alpha-gallium nitride, complex of a manganese-for-gallium substitution and an indium-for-gallium substitution, charge -1, spin 5/2, about Cs symmetry, nucleus: N with 2 Ga at 1.88 to 1.89 Å, 1 Mn at 2.06 Å and 1 In at 2.08 Å, 2.06 Å from the atom with the most spin
functional: PBEsol on HSE06 geometries
isotropic hyperfine parameter A_iso of ¹⁴N: 1.69 MHz
nitrogen-14 anisotropic hyperfine parameter (A∥ − a)/2: 0.39 MHz
¹⁴N nuclear quadrupole coupling constant: -1.23 MHz
spin-up minus spin-down electron count in the atom's Voronoi cell: 0.100 electrons

amorphous indium gallium zinc oxide with an atomic ratio of In:Ga:Zn = 1:3:6, Zn atom (with a share of the trapped electrons; neighbours O at 1.94, 1.99 and 2.01 Å; nearest metal In at 2.61 Å; 2.53 Å from the defect) at an O vacancy holding one H (charge -1; as H on metal; the missing O was bonded to 1 Ga and 2 Zn; nearest metals Ga at 1.8 Å, Zn at 1.9 Å, Zn at 2.5 Å, Ga at 2.9 Å and Zn at 3.4 Å)
functional: r2SCAN ΔSCF
remark: not checked against measurements; a learned potential made the glass; it may ionize in a larger cell; metals trap two of the electrons, and in HSE06 such forms are almost never as stable as charge +1; without the cell's charged background, about 0.2 eV higher per unit of positive charge
Zn 2p core-level binding energy shift relative to the Zn average in the defect-free film: -0.21 eV

clean monoclinic HfO₂(1̄11) surface, one impact of a neutral 25 eV N atom, normal incidence, impact line 0.80 Å from an O atom 1.2 Å below the top and 1.59 Å from a Hf atom 1.2 Å below the top, slab at 0 K, at peak force on the projectile
functional: r2SCAN molecular dynamics
remark: one trajectory, not a mean
projectile force F_proj: 37.6 eV/Å
projectile distance to the closest oxygen atom: 1.03 Å
depth of the incident particle beneath the highest host atom (negative when above): 0.66 Å

bare tetragonal SrTiO3(001), SrO-ended, ordered monolayer of the alcohol C10H5F17O (R-OH → RO* + H*, R = 1H,1H,2H,2H-perfluorodecyl, H* on a surface anion), packing density 3.3 molecules/nm², 1 per supercell
functional: r2SCAN+rVV10 on rev-vdW-DF2 geometries
remark: this kind of calculation missed its lab check; such changes were mostly too negative
work function change upon coating (vacuum level shift, no band bending): 2.51 eV

magnesium oxide (Fm3̄m), nitrogen-for-oxygen substitution, overall spin moment 1 μB when the defect charge is 0, 0 μB when it is -1
functional: DFT-r2SCAN
remark: such values missed their lab check
Franck–Condon relaxation energy in charge state 0 after a vertical transition from charge state -1: 1.16 eV
S (q = 0, from the q = -1 geometry): 17
effective phonon energy ħΩ in charge state 0, along the 0/-1 configuration coordinate: 62 meV
Franck–Condon relaxation energy in charge state -1 after a vertical transition from charge state 0: 1.25 eV
S (q = -1, from the q = 0 geometry): 17
effective phonon energy ħΩ in charge state -1, along the 0/-1 configuration coordinate: 65 meV

TiAl (P4/mmm), L10 structure, in tension along [100], other stresses relaxed
functional: DFT-r2SCAN
remark: this method missed its lab check; run without spin, though a magnetic state lies lower at the highest stress; in r2SCAN an instability sets in before the peak; the crystal gives way abruptly
ideal tensile strength (ITS, first local maximum in true stress): 17.6 GPa

amorphous In-Ga mixed oxide with a molar In-to-Ga ratio of 2:1, In atom (bonded to 6 O at 2.07 to 2.24 Å), quenched, defect-free, sample ID 4
functional: DFT-r2SCAN
remark: such values missed their lab check, which had only other elements; a learned potential made the glass
¹¹⁵In NQCC (C_Q): 214 MHz
quadrupolar asymmetry: 0.74

SiHCl₃* → SiHCl₂* + Cl* (MnP-type RhSi(011), b < a < c, Si-terminated, precovered with 12.6 Si nm⁻²), A = 1.58 nm²
functional: r2SCAN+rVV10//rev-vdW-DF2
remark: the same calculation in rev-vdW-DF2 missed its lab check on clean surfaces' barriers; the search may have missed a lower arrangement of the layer; the clean surface's value is doubtful; the saddle is mainly another motion than the bond's breaking; it binds differently on the clean surface
difference in gas-referenced transition-state energy between the covered and clean surfaces (covered − clean): 0.40 eV

elementary step Al(CH₃)Cl₂* → Al(CH₃)Cl* + Cl* on the Al/Cu-terminated η2-CuAl(001) surface, with cell axes ordered b < c < a
functional: rev-vdW-DF2
remark: this method puts whole depositions too far uphill
ΔE_r (each adsorbed species calculated separately): 0.22 eV

individual In atom on the (100) surface of Au
functional: DFT-PBEsol
remark: the same calculation in r2SCAN+rVV10 missed its lab check on barriers
activation energy for adatom hopping along the easiest direction: 0.461 eV
E_a for exchange with a surface atom: 0.345 eV

thermal ALD of W on W(110) from W((CH3)3CN)2(N(CH3)2)2, then Si2H6, doses: 10 Pa for 2 s then 100 Pa for 10 s, with 5 s purges
functional: a mean-field microkinetic model on optB88-vdW//rev-vdW-DF2 (worse than guessing on published processes)
remark: this model missed its lab check; the model has no sink for the precursor's carbon, so any that stays limits growth; no growth of W, with solid SiC favoured; that may be false, as this functional puts deposition too far uphill
net number of W atoms deposited per unit area per cycle at 200 °C: 0.00 atoms/nm²

4H-silicon carbide, zinc-for-silicon substitution, Si h site, spin polarization 2 μB at q=0, 1 μB at q=-1, metastable at q=0 and q=-1
functional: DFT-r2SCAN
remark: the spin is unsure; this method missed its lab check
(0/−) charge transition level above the VBM: 0.48 eV
(0/−) charge transition level below the CBM: 2.12 eV

amorphous SiO2 on monolayer MoS2, Si atom (bonded to 3 O at 1.61 to 1.63 Å and 1 Si at 2.42 Å; 1.4 Å from the defect's centre; 3.5 Å into the amorphous SiO2 from the interface) at an O vacancy (charge 0; 2.7 Å into the amorphous SiO2 from the interface) in a stack
functional: PBEsol ΔSCF on HSE06+D3(BJ) geometries
remark: atoms' shifts narrowly missed their lab check; one small model of the interface; the frozen core made Si's shifts 12% too large in test molecules
Si 2p binding energy shift relative to the average inside the defect-free amorphous SiO₂: -0.54 eV
Si 2p initial-state shift with respect to the average binding energy in the interior of the amorphous SiO₂ without the defect: -0.05 eV
final-state relaxation component of the silicon 2p photoemission shift from the average line inside the amorphous SiO₂ before the defect is introduced: -0.49 eV

wurtzite zinc oxide, complex of a missing oxygen atom and a copper-for-zinc substitution, charge 0, spin 1/2, about Cs symmetry, nucleus: Cu with 3 O at 1.91 to 1.95 Å, part of the defect and with the most spin
functional: r2SCAN on HSE06 geometries
remark: transition-metal guests' couplings missed their lab check; this charge is never the stable one; the orbital term is left out, and may be large
anisotropic part (A∥ − A_iso)/2 of the ⁶³Cu hyperfine interaction: -184 MHz

amorphous indium gallium zinc oxide with an atomic ratio of In:Ga:Zn = 3:1:2, metal with a share of the trapped electrons at an O vacancy holding one H (charge -1; with two electrons trapped on metals)
functional: LAK ΔSCF on r2SCAN geometries
remark: not checked against measurements; a learned potential made the glass; most sites may ionize in a larger cell; some sites aren't minima in HSE06; some sites include a lasting rearrangement of the glass; most sites are probably less stable than at charge +1
1-sigma scatter of the In 3d core-electron binding energy shift (ΔCEBE) across 28 sites where the atom concerned is indium: 0.32 eV

ordered Hf₀.₅Zr₀.₅O₂ (Pc), complex of an yttrium-for-zirconium substitution and an aluminum-for-hafnium substitution, polar orthorhombic phase, Hf and Zr in alternate (001) planes, charge -1, spin 1/2, about C1 symmetry, nucleus: Zr with 7 O at 2.00 to 2.31 Å, 3.2 Å from the atom with the most spin
functional: DD-PBE0 on HSE06 geometries
remark: this charge is never the stable one; the isotropic part lacks core polarization
⁹¹Zr anisotropic hyperfine coupling constant b (A∥ = a + 2b): -0.09 MHz

the reaction SiH3N(CH3)2* → N(CH3)2* + SiH3* on Si-terminated C54-TiSi2(111) precovered with 13.2 F per nm², 1.36 nm² cell
functional: harmonic transition-state theory on r2SCAN+rVV10//rev-vdW-DF2
remark: the same calculation in rev-vdW-DF2 missed its lab check on clean surfaces' barriers; the surface itself rearranges; the layer rearranges into a lower form than its reference; it may split as it lands; the layer has a lower arrangement that the search missed; the barrier may be too high, as the path starts above the reactants' lowest state; counts from the reactant's rearranged layer; the top may be too high, as its layer is in a higher form than the reactant's; the search may have missed a lower arrangement of the layer; may include a further rebuilding of the surface; the layer is metastable; may be too fast, as any rise to the separated fragments isn't counted
200 °C forward rate constant, log10(k/s⁻¹): -6.8
300 °C forward rate constant, log10(k/s⁻¹): -3.4
400 °C forward rate constant, log10(k/s⁻¹): -1.1

the gas-phase dissociative ionization e⁻ + Ta(NMe2)4 → Ta(NMe2)3 + NMe2⁺ (rearranged) + 2 e⁻
functional: B2GP-PLYP-D3(BJ)//ωB97X-D3(BJ)
remark: not checked against measurements
minimum energy thermochemically required for the reaction at 0 K: 9.35 eV

a single Au adatom on monolayer MoTe2, unreacted with the surface
functional: HSE06+D3(BJ)//r2SCAN+rVV10
remark: the same calculation in r2SCAN+rVV10 missed its lab check
adatom binding energy E_b, free-atom reference (positive = bound): 1.38 eV

vanadium carbide (Fm3̄m), one O atom captured by the V monovacancy, 5 V neighboring O, with off-lattice displacement of host C
functional: DFT-r2SCAN
remark: run without spin, though r2SCAN would give the crystal moments
O Bader charge: -1.25 e
QTAIM atomic basin volume of O: 10.0 Å³

platinum (Fm3̄m), (112) facet, miscut from (111), without reconstruction
functional: RPBE on rescaled PBEsol geometries
remark: not checked against measurements
WF: 5.50 eV
experiment: Pt (Fm-3m): work function 5.65 eV (photoelectric effect and contact potential difference)

the reaction CuI* → Cu* + I* on Al-terminated θ-CuAl2(001) precovered with 3.4 CH3CH(CH2)CH3 per nm², 1.46 nm² cell
functional: r2SCAN+rVV10//rev-vdW-DF2
remark: the same calculation in rev-vdW-DF2 missed its lab check on clean surfaces' barriers; the surface itself rearranges; DFT didn't follow the whole path
energy barrier for the surface reaction from the adsorbed initial state: 0.23 eV
reverse reaction barrier with respect to separately adsorbed products: 0.53 eV
E_TS − E(gas-phase reactant): -3.43 eV
difference in gas-referenced transition-state energy between the covered and clean surfaces (covered − clean): -0.04 eV

amorphous indium gallium zinc oxide with an atomic ratio of In:Ga:Zn = 2:3:1, O atom (neighbours In at 2.05 Å (which has 4 O), In at 2.08 Å (5 O), In at 2.11 Å (5 O)), defect-free quenched configuration #7, spectral broadening 1 eV, measured ZnO peak used as the energy calibration standard
functional: r2SCAN with a full core hole
remark: not checked against measurements; a learned potential made the glass
σ_peak (O K-edge absorption, 1st of 3 peaks): 0.83 Mb
oxygen K-edge photoabsorption cross section at peak 2 of 3: 1.01 Mb
σ_peak (O K-edge XAS, peak 3 of 3): 0.87 Mb

the reaction SiHCl3* → SiHCl2* + Cl* on Si-terminated tetragonal MoSi2(112) precovered with 14.5 F per nm², 1.24 nm² cell
functional: harmonic transition-state theory on r2SCAN+rVV10//rev-vdW-DF2
remark: the same calculation in rev-vdW-DF2 missed its lab check on clean surfaces' barriers; the surface itself rearranges; the layer rearranges into a higher form than its reference, and a lower one may exist; an adsorbed state may be short-lived; the layer has a lower arrangement that the search missed; may include a further rebuilding of the surface
log10 of the reverse rate coefficient in s⁻¹ per surface site at 300 °C, for unit coverages of the reacting species: -13.1